crystal; symmetry; case; theory; result; lab value
thortveitite (Sc2Si2O7); C2/m; -; AM05; computed direct band gap 4.584 eV; -
ordered Hg0.2Zn0.8S0.8Te0.2; R3m; -; HSE06 hybrid DFT; "computed direct band gap 0.801 eV; directional harmonic mean hole mass ⟨1/mh*⟩⁻¹ 0.313 m₀"; -
CsAlSbH; R3m; -; DFT (PBEsol); computed direct band gap 1.744 eV; -
aluminium monoxycarbide; R-3m; -; GW (G₀W₀@r2SCAN); computed direct band gap 2.185 eV; -
Hf2PtS5Se; P3m1; +2% [1-100] uniaxial strain; DD-RSH-CAM; computed direct band gap 2.105 eV; -
Ca2ThS4; Cmmm; -3% [001] uniaxial strain; PBE0+SOC; computed direct band gap 4.117 eV; -
Be2RuH6; Fm-3m; -; DD-PBE0; computed direct band gap 3.916 eV; -
ordered Mg0.6Zn0.4O; C2/m; +1.5% isotropic strain within the (010) plane; WC; computed direct band gap 2.658 eV; -
wurtzite beryllium monosulfide; -; +2% isotropic strain within the (0001) plane; HSE06 hybrid DFT; computed direct band gap 5.958 eV; -
ZrSe2; R-3m; -; HSE06+D3(BJ); computed direct band gap 1.583 eV; ZrSe2 (P-3m1): smallest direct gap 1.61 eV
BaCaAuP; F-43m; -; mTASK; computed direct band gap 1.834 eV; -
GaAl2As3; I-4m2; +1.2% isotropic strain within the (110) plane; HSE12; computed direct band gap 2.343 eV; -
GaAl2As2Sb; Imm2; +2.4% isotropic strain within the (010) plane; ωB97X; computed direct band gap 5.591 eV; -
O1-NiO2; P-3m1; -; r2SCAN+rVV10; computed direct band gap 1.337 eV; -
GaBAs2; P3m1; +2.4% biaxial (0001) strain at constant perpendicular cell length; HSE03; computed direct band gap 0.487 eV; -
Sn3AsO4F3; R3; on the lattice of Sn3PO4F3; DD-r2SCANH; computed direct band gap 5.656 eV; -